Calculated properties

With HSE, we obtain for CsVN2 (space group #227) a computed band-gap energy of 1.3 eV. With r²SCAN+SOC, we obtain for GaAl2BAs4 (space group #6) a computed band-gap energy of 1.1 eV. Calculations on InAl3As4 (space group #38) with r²SCAN+D4 yield a computed band-gap energy of 1.6 eV. With r²SCAN, we obtain for titanium(IV) oxide-II (space group #60) (uniaxially strained by +1.2% along [010]) a computed band-gap energy of 3.0 eV. Experiment gives TiO2 (Pbcn) a band gap of 3.18 eV (powder, nanostructure, valence-loss EELS and UV-VIS diffuse reflectance). Calculations on Heusler ZrPd2In with sX-LDA yield a computed band-gap energy of 0.0 eV. In the lab, ZrPd2In (Fm-3m) shows a band gap of 0 eV (Heusler, a metal, no gap). With HSE, we obtain for In4AlN2Sb3 (space group #160) a computed band-gap energy of 0.0 eV. Calculations on InFeCl6 (space group #2) with GGA-PBEsol yield a computed band-gap energy of 0.6 eV. With WC, we obtain for Na2AgAuSe2 (space group P-6m2) a computed band-gap energy of 0.0 eV. Calculations on β-tellurium(VI) oxide (+2.4% biaxial strain parallel to (0001)) with HSE yield a computed band-gap energy of 2.8 eV. In the lab, unstrained TeO3 (VF3-type rhombohedral (phase I, beta-TeO3), R-3c) shows a band gap of 3.25 eV (powder). With HSE, we obtain for Ca2LaNbO6 (space group #148) a computed band-gap energy of 4.9 eV. With OFR2, we obtain for Sc2GaS (space group C2/m) a computed band-gap energy of 0.0 eV. Calculations on InGaAsP (space group #9) with HSE yield a computed band-gap energy of 1.3 eV.